[CHGNet 0.3.0 (machine-learned potential)] lanthanum antimonide LaSb2 (Cmcm, orthorhombic), -1% biaxial strain in the (001) plane (remark: doubtful: it relaxed to a cell whose proportions differ from the given one's by over 8%): mean atomic volume = 30 Å³/atom
[GGA-PBE] aluminum indium phosphide Al3InP4 (Amm2, orthorhombic): mean atomic volume = 22 Å³/atom
[r²SCAN] Ta3C2Si (P63/mmc, hexagonal), -0.5% biaxial strain in the (0001) plane: mean atomic volume = 13 Å³/atom
[GGA-PBE] Co2AgAl3 intermetallic (Cm, monoclinic): mean atomic volume = 14 Å³/atom
[r²SCAN] W3GeO8 (Pmmm): mean atomic volume = 11 Å³/atom
[rVV10] Ti2SSe2Te (P3m1, trigonal): mean atomic volume = 24 Å³/atom
[r²SCAN] L12 Pd3Au, -1% biaxial strain in the (110) plane: mean atomic volume = 15 Å³/atom
[GGA-PBEsol] BiIn3O6 (R3), -1% biaxial strain in the (11-20) plane: mean atomic volume = 13 Å³/atom
[GGA-PBE] HfTaSi4 (F222): mean atomic volume = 15 Å³/atom
[MACE-MPA-0 (machine-learned potential)] titanium tantalum carbide TiTaC2 (P4/mmm, tetragonal), +2% uniaxial strain along [100]: mean atomic volume = 11 Å³/atom
[GGA-PBEsol] magnesium copper zinc sulfide Mg2CuZnS4 (P4mm, tetragonal): mean atomic volume = 16 Å³/atom
[GGA-PBE] Ga2AlP2As (P3m1, trigonal), -1% uniaxial strain along [1-100]: mean atomic volume = 22 Å³/atom
[TPSS] gallium aluminum nitride Ga3Al2N5 (I-4m2, tetragonal): mean atomic volume = 11 Å³/atom
[GGA-PBE] NbCrAl intermetallic (Amm2, orthorhombic): mean atomic volume = 15 Å³/atom
[PET-OMAD-S (machine-learned potential)] Ge7Si (P3m1, trigonal), -0.75% uniaxial strain along [11-20]: mean atomic volume = 22 Å³/atom
[PW91] NiAs-type NbS: mean atomic volume = 16 Å³/atom; vs experiment: volume 15.42 Å³/atom (diffraction)
[GGA-PBEsol] α-WO3 (P4/nmm, tetragonal), +1.5% uniaxial strain along [001]: mean atomic volume = 14 Å³/atom; vs experiment: unstrained WO3 (P4/nmm): volume 13.83 Å³/atom (diffraction)
[SevenNet-0 (machine-learned potential)] D019 V3Sn: mean atomic volume = 16 Å³/atom; vs experiment: volume 15.99 Å³/atom (diffraction)
[rev-vdW-DF2] molybdenum tin telluride MoSnTe4 (P2/m, monoclinic): mean atomic volume = 29 Å³/atom
[rev-vdW-DF2] HfWTe4 (P2/m): mean atomic volume = 27 Å³/atom
[revPBE+D3] HgF2 (Fm-3m): mean atomic volume = 14 Å³/atom; vs experiment: volume 14.17 Å³/atom (diffraction)
[optB88-vdW] Ni2PdSn intermetallic (Fm-3m, cubic): mean atomic volume = 14 Å³/atom
[revPBE] LaAuAl3 (I4mm): mean atomic volume = 21 Å³/atom
[PET-MAD-S 1.6 (machine-learned potential)] TiTaVSi6 (P2), +3% uniaxial strain along [010]: mean atomic volume = 14 Å³/atom